B2PAs (P-4m2, no. 115) / r²SCAN / bulk modulus: 156 GPa
Cd3Mg3SSe5 (P3m1) / GGA-PBEsol / bulk modulus: 51 GPa
rock-salt HgS (Fm-3m) / GGA-PBEsol / bulk modulus: 82 GPa; vs experimental value: HgS (cinnabar, P3121): bulk modulus = 19.4 GPa (diamond-anvil powder XRD)
SnCdCu2O4 (P-3m1, no. 164) / SevenNet-l3i5 (machine-learned potential) / bulk modulus: 94 GPa
ordered PtNiGe0.5Si1.5 (Pm, no. 6) / PET-OMat-S (machine-learned potential) / bulk modulus: 157 GPa
diamond cubic Si (Fd-3m, no. 227) / CHGNet 0.3.0 (machine-learned potential) / bulk modulus: 70 GPa; vs experimental value: bulk modulus = 99 GPa (diamond)
Ni3Pt3Fe2 (P4mm, no. 99) / EAM (force field) / bulk modulus: 187 GPa
VHfN2 (P4/mmm, no. 123) / MACE-MPA-0 (machine-learned potential) (remark: not the ground state) / bulk modulus: 239 GPa
CsCl-type AlRu / GGA-PBEsol / bulk modulus: 219 GPa; vs experimental value: bulk modulus = 208 GPa (polycrystal, experimental column of Table 8)
AlB2-type NbB2 (P6/mmm) / PET-MAD-S 1.6 (machine-learned potential) / bulk modulus: 198 GPa
Ni6PtMn (Fm-3m, no. 225) / SevenNet-0 (machine-learned potential) / bulk modulus: 195 GPa
Nb4CN3 (Pm-3m, no. 221) / GGA-PBEsol / bulk modulus: 332 GPa
ordered Sn0.25Si0.75 (P-4m2, no. 115), on the lattice of GeSi3 / AM05 / bulk modulus: 118 GPa
ordered GeSe0.25S0.75 (Pm-3m, no. 221) / PET-OMat-S (machine-learned potential) / bulk modulus: 56 GPa
rock-salt NiO / PET-OMat-S (machine-learned potential) (remark: not the ground state) / bulk modulus: 177 GPa; vs experimental value: bulk modulus = 191 GPa
SnMgNi2 (Fm-3m, no. 225) / GGA-PBE / bulk modulus: 106 GPa
Ru2CrLi (Fm-3m, no. 225) / GGA-PBE / bulk modulus: 211 GPa
ordered InGa0.5Al0.5S3 (R3, no. 146) / MACE-MPA-0 (machine-learned potential) / bulk modulus: 71 GPa
ordered NiGe0.25Si0.75 (Cmc2_1, no. 36) / PET-OMat-S (machine-learned potential) (remark: doubtful: it relaxed to a cell whose proportions differ from the given one's by over 8%) / bulk modulus: 155 GPa
CuAu-ordered In0.5Ga0.5Sb / GGA-PBEsol / bulk modulus: 46 GPa
ordered ZnS0.75Te0.25 (P3m1, no. 156) / MACE-MPA-0 (machine-learned potential) / bulk modulus: 57 GPa
AlScYN3 (C2/c, no. 15) / PET-MAD-S 1.6 (machine-learned potential) / bulk modulus: 181 GPa
WSSe (P-3m1, no. 164) / GFN1-xTB (tight binding) / bulk modulus: 59 GPa
Cu2NiRu (R3m, no. 160) / MACE-MPA-0 (machine-learned potential) / bulk modulus: 176 GPa
InScYN3 (P3m1, no. 156) / DFT-LDA / bulk modulus: 198 GPa
HfWO4 (Pc) / PET-MAD-S 1.6 (machine-learned potential) / bulk modulus: 226 GPa
ordered Sr0.5Ba0.5F2 (P4/mmm, no. 123) / GGA-PBEsol / bulk modulus: 66 GPa
Co6TaTi (P4/mmm, no. 123) / SevenNet-0 (machine-learned potential) / bulk modulus: 198 GPa
AuCrO2 (R-3m, no. 166), at 10 GPa / GGA-PBEsol / bulk modulus: 232 GPa
RuSi2 (Fm-3m, no. 225), on the lattice of NiSi2 / PET-OMat-S (machine-learned potential) / bulk modulus: 281 GPa
CdZn6O7 (Imm2) / MACE-MPA-0 (machine-learned potential) / bulk modulus: 120 GPa
MoHfN2 (P-6m2, no. 187) / PET-OMat-S (machine-learned potential) / bulk modulus: 298 GPa